When orthorhombic perovskite rubidium niobate (-3% (001) biaxial strain) is calculated with GGA-PBE, the volume is 14.0 Å³ per atom. Experimentally, unstrained RbNbO3 (Amm2) has a volume of 13.63 Å³/atom (300 K, diffraction).
When 3R-molybdenum diselenide (-2% (0001) biaxial strain) is calculated with HSE06@PBE, the calculated smallest direct gap is 2.200 eV. Measurements on unstrained MoSe2 (P63/mmc) find a smallest direct gap of 1.55 eV (single crystal, 300 K, A exciton transition energy, exciton binding not added, piezoreflectance).
We ran DFT-LDA on SrPbHf2O6 (space group P4/nbm) and found that its volume is 13.3 Å³ per atom.
When InGa3Se3S (space group #156) (-0.8% (0001) biaxial strain) is calculated with HSE06@PBE, the calculated smallest direct gap is 1.600 eV.
We ran GGA-PBEsol on Sc5YN6 (space group #12) and found that its density is 4.707 g/cm³, its mean distance to the nearest neighbour is 2.212 Å, its lattice constant a is 13.99 Å, its lattice constant b is 3.208 Å, its lattice constant c is 6.424 Å and its β of the conventional cell is 103.3 °.
When iron monoboride (space group #62) (uniaxial strain ε = +2.4% along [010]) is calculated with GGA-PBEsol, the volume is 7.8 Å³ per atom. In experiments on unstrained FeB (Pnma), the volume is 8.23 Å³/atom (300 K, diffraction).
When Cs2Au2Br5Cl (space group #42) (-1.5% (001) biaxial strain) is calculated with GGA-PBE, the energy relative to the unstrained cell is 1.321 meV/atom and the mean in-plane stress, positive in tension is -0.363 GPa.
We ran GGA-PBE on Mg2PdZn (space group #123) and found that its lowest optical phonon at the zone centre (negative if imaginary) is 125.5 cm⁻¹.
We ran MACE-MPA-0+D3(BJ) (machine-learned potential) on InGaO3 (space group R32) and found that its volume is 11.4 Å³ per atom. In experiments on InGaO3 (P63/mmc), the volume is 11.42 Å³/atom (diffraction).
We ran GGA-PBEsol on rutile magnesium fluoride (-3.6% (001) biaxial strain) and found that its energy relative to the unstrained cell is 19.07 meV/atom and its mean in-plane stress, positive in tension is -7.549 GPa.
When selenium (space group #152) (+1.5% (0001) biaxial strain) is calculated with PBE+D3(BJ) (remark: doubtful), the mean electronic relative permittivity is 18.89. In the lab, unstrained Se (P3121) shows an electronic permittivity of 13.3 (along c, 298 K, crystalline).
When Pb2TiNbO6 (space group #123) is calculated with PET-OMAD-S (machine-learned potential), the volume is 12.7 Å³ per atom.
We ran MS2 on Si7C (space group Amm2) (-1.2% biaxial strain in the (001) plane) and found that its density of states within about 0.2 eV of the Fermi level is 0.038 states/eV per atom.
When a two-dimensional structure of In2SeS is calculated with PET-OMat-S (machine-learned potential), the energy of formation is -0.53 eV per atom.
We ran GGA-PBE on NaLaVO4 (space group #107) (strained +3.6% in shear between [001] and [100]) and found that its net moment is 0.11 μB per atom.
When W2CrMoO12 (space group #44) (at p = 16 GPa) is calculated with GGA-PBEsol, the lattice constant a is 7.221 Å, the lattice constant b is 7.238 Å, the lattice constant c is 7.597 Å, the density is 5.918 g/cm³, the mean distance to the nearest neighbour is 1.754 Å and the shortest distance from Mo to its first shell of neighbours is 1.735 Å.